First-principles data

PBE gives Mg5Zn2O7 (space group C2/m, #12) a mean electron effective mass of 0.31 m_e.

PBEsol gives the (110) surface of VCo2Sn (space group Fm-3m) (6.3 Å film) a mean distance to the nearest neighbour of 2.468 Å, a distance between the film's outermost nuclei of 4.745 Å and a shortest distance between two atoms of 2.415 Å.

PET-OMAD-S (machine-learned potential) gives AgCu2Sn (space group Pmn21, #31) a bulk modulus of 107 GPa.

LDA predicts that L12 Pd3Fe (space group Pm-3m, #221) (remark: doubtful) has a mean Fermi velocity of 2.645 10⁵ m/s.

PBE gives a neutral O vacancy in CaPt3O4 (space group Pm-3n) (32-atom cell) a mean outward shift of the defect site's first shell of neighbours of -0.261 Å and a largest shift of a host atom of 0.261 Å.

PBE+D3(BJ) predicts that WSSe (space group Cm, #8) has a lattice constant a of 25.62 Å, a lattice constant b of 3.216 Å, a lattice constant c of 5.565 Å, a density of 8.749 g/cm³, a mean distance to the nearest neighbour of 2.449 Å and a β of the conventional cell of 102.4 °.

PET-MAD-S 1.6 (machine-learned potential) gives the (11-20) surface of InAlN2 (space group P3m1) (8.3 Å film) a surface energy of 1.55 J/m2.

PBE gives a slab cut parallel to the (0001) plane of lead (roughly 12 Å in thickness, outermost Pb sites occupied by Li) a calculated band gap of 0.00 eV.

PBEsol gives cubic CsHgCl3 (space group Pm-3m) a lattice constant a of 5.278 Å. In the lab, CsHgCl3 (Pm-3m) shows a = 5.44 Å (perovskite).

PBE+D3(BJ) gives a two-dimensional structure of HfSnSe4 (space group P2/m, #10) (layer count 1) a work function of 5.77 eV.

r2SCAN predicts that a (10-10)-oriented surface of TaNb5N6 (space group P-62m, #189) (8.9-Å-thick slab) has a surface energy of 3.20 J/m2.

PBE+D3(BJ) predicts that TaMo2SnSe3S5 (space group P3m1, #156) has a volume of 19.7 Å³/atom.

HSE06 gives a two-dimensional structure of BiSbTe3 (space group C2/m, #12) (2L) a calculated band gap of 0.70 eV.

PBE+rVV10L predicts that a (10-10)-oriented surface of silicon carbide (space group P63/mmc, #194) (7.4-Å-thick slab) has a work function of 6.08 eV. In the lab, SiC (phase not stated) shows a work function of 3.5 eV (effective Richardson value, thermionic emission).

HSEsol gives the (010) surface of InTe (space group C2/m) (4.5 Å film) a calculated smallest direct gap of 1.453 eV. As measured, bulk InTe (tetragonal TlSe-type, I4/mcm) has a band gap of 0.4 eV (77 K, scanning tunnelling spectroscopy).

PET-MAD-S 1.6 (machine-learned potential) gives Si2CGe (space group Pmn21, #31) a formation energy of 0.16 eV/atom.